First-principles data

Sr2AuSb (Fm-3m) | r²SCAN+rVV10 | bulk modulus 43 GPa
Ti3Cu3Sb4 (titanium copper antimonide) (P-3m1) | r²SCAN+rVV10 | density 7.21 g/cm³ | energy above competing phases 133 meV/atom | cohesive energy 4.07 eV/atom | states at Fermi level 0.32 per eV per atom
Ta2VN5 (tantalum vanadium nitride) (Pnma) | r2SCAN meta-GGA | volume 12 Å³/atom
(211)-oriented Cs4(CN)Br3 surface (Aem2) | r2SCAN meta-GGA | surface energy 0.2 J/m2
intermetallic ZrVZn (R3m) | r2SCAN meta-GGA | largest atomic moment 1.38 μB | magnetisation 0.04 T | size of the spin polarisation at Fermi level 15 %
Fe3N2S (Imm2) | r2SCAN meta-GGA | volume 13 Å³/atom
Ba3ZrO5 (barium zirconium oxide) (P2/c) | r2SCAN meta-GGA | net moment 0.0 μB/atom
NiAs-type CuSn (P63/mmc) | the learned potential PET-MAD, at its own relaxed structure and not DFT's | volume in a learned potential, at its own relaxed structure 18.69 Å³ per atom | formation energy in a learned potential, at its own relaxed structures 0.023 eV per atom | energy above rivals in a learned potential, at its own relaxed structures 23 meV per atom; vs observed: volume = 19.33 Å³/atom (diffraction)